{"formula": "AuPd5Ba8", "sg": "I-4", "xc": "r2SCAN", "average Ba Bader charge [e]": 1.11, "average Pd Bader charge [e]": -1.51, "average Au Bader charge [e]": -1.38}
{"formula": "NiRbCl3", "sg": "P63/mmc", "measured": "C11 = 37.1 GPa (295 K, Brillouin scattering), C33 = 54.2 GPa (at room temperature, by Brillouin scattering)", "xc": "r²SCAN+U", "elastic stiffness C11 [GPa]": 36.7, "elastic stiffness C12 [GPa]": 12.1, "elastic stiffness C13 [GPa]": 6.9, "elastic stiffness C33 [GPa]": 60.9, "elastic stiffness C44 [GPa]": 1.5}
{"formula": "C16H15NO2", "sg": "P-1", "xc": "r²SCAN + SOC", "valence-band spin splitting [meV]": 0.00, "valence-band spin-splitting coefficient α [eV Å]": 0.00, "conduction-band spin splitting [meV]": 0.00, "spin-splitting coefficient α for conduction electrons [eV Å]": 0.00}
{"formula": "Ta2WTe6", "sg": "C2/m", "xc": "r²SCAN+rVV10", "density of states at the Fermi energy [per eV per atom]": 0.24}
{"formula": "RhNa3O4", "sg": "P2/c", "xc": "r2SCAN", "occupation n_4d per Rh atom": 6.8, "centroid of the occupied Rh 4d PDOS (EF = 0) [eV]": -4.17, "occupation n_2p per O atom": 5.0, "centroid of the occupied O 2p PDOS (EF = 0) [eV]": -2.95}
{"formula": "LiTi3O6", "sg": "Cm", "xc": "r²SCAN+U", "hole effective mass along the b axis [mₑ]": 2.5, "hole effective mass mh* at 15° to the [10−1] axis [mₑ]": 14}
{"formula": "Ag2PtLa8", "sg": "C2/m", "xc": "r2SCAN", "plasma frequency [eV]": 2.24, "square root of the mean-square Fermi velocity [×10⁵ m/s]": 2.76, "product of resistivity and mean free path [×10⁻¹⁶ Ω m²]": 29.1, "lowest plasma frequency ωp [eV]": 2.01, "maximum plasma frequency [eV]": 2.56, "best-axis ρλ [×10⁻¹⁶ Ω m²]": 23.5}
{"formula": "AgIrHf4", "sg": "P4/mmm", "xc": "r2SCAN", "remark": "metallic, and in good metals electrons carry most of the heat", "K/G": 2.41, "longitudinal acoustic velocity [km s⁻¹]": 3.94, "transverse sound velocity [km s⁻¹]": 2.03, "Debye velocity [km s⁻¹]": 2.28, "Debye characteristic temperature [K]": 251, "theoretical minimum κL [W/(m·K)]": 0.61}